{"formula": "CaNiPb", "sg": "P4/nmm", "xc": "DFT-LDA", "volume per atom [Å3/atom]": 21.8}
{"formula": "Ba2In2O5", "sg": "Ima2", "experimental value": "volume 16.97 Å³/atom (diffraction)", "xc": "HSE06 hybrid DFT", "volume per atom [Å3/atom]": 17.0}
{"formula": "IrCuGa4", "sg": "P4/mmm", "xc": "OFR2", "volume per atom [Å3/atom]": 16.2}
{"formula": "ordered ZnS0.5Te0.5", "sg": "R3m", "xc": "Stillinger-Weber (force field)", "volume per atom [Å3/atom]": 24.3}
{"formula": "Y2S2Te", "sg": "Immm", "xc": "GGA-PBEsol", "volume per atom [Å3/atom]": 29.2}
{"formula": "ordered Lu2TiMg0.5Zn0.5N", "sg": "I4/mmm", "xc": "HSE06 hybrid DFT", "volume per atom [Å3/atom]": 18.3}
{"formula": "Ti2MoAlN2", "sg": "Imm2", "case": "at 12 GPa", "xc": "r2SCAN meta-GGA", "volume per atom [Å3/atom]": 11.3}
{"formula": "Rb2Zn2OSe2", "sg": "C2/m", "case": "+1% [100] uniaxial strain", "xc": "DFT-LDA", "volume per atom [Å3/atom]": 22.6}
{"formula": "Ca2Co4B4ON", "sg": "Cmmm", "xc": "GGA-PBEsol", "volume per atom [Å3/atom]": 10.1}
{"formula": "Ba2AuAs", "sg": "R3m", "xc": "PET-OMat-S (machine-learned potential)", "volume per atom [Å3/atom]": 39.4}
{"formula": "Li3Ti3Ir3SnSi2", "sg": "Imm2", "xc": "PET-OMAD-S (machine-learned potential)", "volume per atom [Å3/atom]": 13.8}
{"formula": "ordered AlSb0.75As0.25", "sg": "P2_1", "xc": "r²SCAN+D4", "volume per atom [Å3/atom]": 25.2}